DFT results

| Crystal | Symmetry | Case | Functional | Remark | Result | experiment |
|---|---|---|---|---|---|---|
| Li₄I₃Cl | Pm3̄m | - | WC | - | computed minimum direct energy gap 4.224 eV | - |
| CuGe3Te4 | Cmmm | +1.6% uniaxial strain along [001] | DFT-LDA | - | electronic density of states near the Fermi level (within about 0.2 eV) 0.449 states/eV per atom; E_strain 1.508 meV atom⁻¹; σ (uniaxial, tension positive) 1.267 GPa | - |
| Ge₄Si | C2/m | - | HSE06@PBE | - | computed minimum direct energy gap 0.843 eV | Si0.2Ge0.8 (hexagonal (lonsdaleite, 2H) random alloy, P63/mmc): band gap 0.57 eV (nanostructure, 4 K, photoluminescence) |
| alpha-manganese(II) telluride | P6₃/mmc | -1% biaxial strain in the (0001) plane | DFT-LDA | doubtful | electronic density of states near the Fermi level (within about 0.2 eV) 0.242 states/eV per atom | - |
| B1 tantalum monocarbide | - | - | DFT (PBE) | - | electronic density of states near the Fermi level (within about 0.2 eV) 0.315 states/eV per atom; average Fermi velocity 9.639 10⁵ m/s; polycrystalline shear modulus in the Voigt-Reuss-Hill approximation 226.9 GPa; Young's modulus (Voigt–Reuss–Hill average) 553.1 GPa; stiffness matrix element C11 740.9 GPa; stiffness matrix element C12 121.6 GPa | shear modulus 216 GPa (room-temperature experiment of Brown et al. 1966), Young's modulus 560 GPa, C11 550 GPa (B1, single crystal, neutron data), C12 150 GPa (B1, single crystal, neutron data) |
| InFe₃O₆ | R3 | - | DFT (PBEsol) | - | atomic volume 10.5 Å³/atom | - |
| manganese disulfide (MnS₂) | - | ultrathin sheet | DFT-LDA | not the ground state | electronic density of states near the Fermi level (within about 0.2 eV) 0.570 states/eV per atom; spin polarization near E_F -20.66 %; largest atomic spin magnetic moment 2.289 μ_B | - |
| Tm₂Mn₂Ge₃Si | Immm | - | DFT (PBE) | - | a 4.339 Å; b-axis length 8.735 Å; length of lattice vector c 15.25 Å | - |
| GeZrN₂ | R3̄m | - | GW (G0W0 from PBEsol) | - | computed minimum direct energy gap 1.629 eV | - |
| SnGe | C2/m | - | DFT (PBEsol) | - | atomic volume 22.6 Å³/atom | - |
| Sn₆Ge₂SSe₅Te₂ | Pm | - | PBE0@PBE | - | computed band-gap energy 1.83 eV | - |
| Cd₃ZnSe₄ | Pm | +0.8% uniaxial strain along [100] | Stillinger-Weber (force field) | - | atomic volume 26.5 Å³/atom | - |
| TaWMo₂P₄ | Pmm2 | +0.8% biaxial strain in the (001) plane | DFT (PBE) | - | electronic density of states near the Fermi level (within about 0.2 eV) 0.385 states/eV per atom; E_strain 2.534 meV atom⁻¹; average in-plane normal stress (+ tensile, − compressive) 3.465 GPa | - |
| Sr₂HfZrO₆ | P4/mmm | at 6 GPa | DFT (PBEsol) | - | polycrystalline shear modulus in the Voigt-Reuss-Hill approximation 107.4 GPa; Young's modulus (Voigt–Reuss–Hill average) 272.4 GPa; stiffness matrix element C11 330.8 GPa; stiffness matrix element C12 168.8 GPa; stiffness matrix element C13 87.50 GPa | - |
| Ti4AgCu3 | Amm2 | +1% biaxial strain in the (001) plane | PET-MAD-S 1.6 (machine-learned potential) | - | atomic volume 15.0 Å³/atom | - |
| Tl2LiInCl6 | P-3m1 | - | DFT (PBE) | - | atomic volume 28.8 Å³/atom | - |
| Ta₂Nb₂CN₃ | P4/mmm | at 2 GPa | DFT (PBEsol) | - | electronic density of states near the Fermi level (within about 0.2 eV) 0.459 states/eV per atom | - |
| mercury(II) phosphide (Hg₃P₂) | Pn3̄m | - | SevenNet-0 (machine-learned potential) | - | polycrystalline shear modulus in the Voigt-Reuss-Hill approximation 2.47 GPa; Young's modulus (Voigt–Reuss–Hill average) 7.31 GPa; stiffness matrix element C11 60.79 GPa; stiffness matrix element C12 45.29 GPa; stiffness matrix element C44 0.86 GPa; Voigt-Reuss-Hill Poisson ratio ν_VRH 0.476 | - |
| Ba3ZrTi2O9 | Amm2 | +3% biaxial strain in the (100) plane | DFT (PBE) | - | direction-averaged hole mass m_h (harmonic mean) 1.488 m0; average in-plane normal stress (+ tensile, − compressive) 3.917 GPa | - |
| RbAlO2 | Fd-3m | +1.6% biaxial strain in the (001) plane | PW91 | - | computed minimum direct energy gap 3.420 eV | - |
| ScGa3O6 | R3 | - | MACE-MPA-0 (machine-learned potential) | - | formation enthalpy -2.38 eV per atom | - |
| HfSi5N8 | I-4 | - | GLLB-SC | - | computed band-gap energy 5.65 eV | - |
| rock-salt barium telluride | - | +2.4% uniaxial strain along [001] | PET-OMat-S (machine-learned potential) | - | atomic volume 45.4 Å³/atom | unstrained BaTe (Fm-3m): volume 42.62 Å³/atom (diffraction) |
| Co4HfZrSi4 | C2/m | -1% biaxial strain in the (100) plane | DFT (PBE) | - | electronic density of states near the Fermi level (within about 0.2 eV) 0.486 states/eV per atom; E_strain 2.873 meV atom⁻¹; average in-plane normal stress (+ tensile, − compressive) -3.549 GPa | - |
| AgAsSe2 | R-3m | - | LDA (VWN) | doubtful | electronic density of states near the Fermi level (within about 0.2 eV) 0.153 states/eV per atom | - |
| AlBN2 | P3m1 | -1.2% biaxial strain in the (0001) plane | SevenNet-l3i5 (machine-learned potential) | - | E_strain 3.982 meV atom⁻¹; average in-plane normal stress (+ tensile, − compressive) -6.551 GPa | - |
| Sr₃Ni₂O₅ | Immm | -1.2% biaxial strain in the (100) plane | DFT (PBE) | - | maximum first-shell Ni–neighbour separation r_max 1.932 Å; ε_⊥ (normal to the (100) plane) 0.883 % | - |
| HgB₂TiO₆ | R3̄ | - | MACE-MPA-0 (machine-learned potential) | without LO-TO splitting | highest phonon wavenumber at q = 0 (without LO–TO splitting) 1146 cm^-1 | - |
| Ta₂Si₃C₂Ge₃ | R3m | - | DFT (PBE) | - | atomic volume 16.1 Å³/atom | - |
| MgPb₂S₂Se | P3m1 | - | DFT (PBEsol) | - | electron band mass 0.51 m0 | - |
| Co2AgCu3 | Pm | - | DFT (PBEsol) | - | average Co-site bond length (12 nearest neighbors) 2.554 Å | - |
| hexagonal yttrium(III) oxide | P3̄m1 | - | GW (G0W0 from PBE) | - | computed band-gap energy 5.73 eV | Y2O3 (Ia-3): band gap 5.5 eV |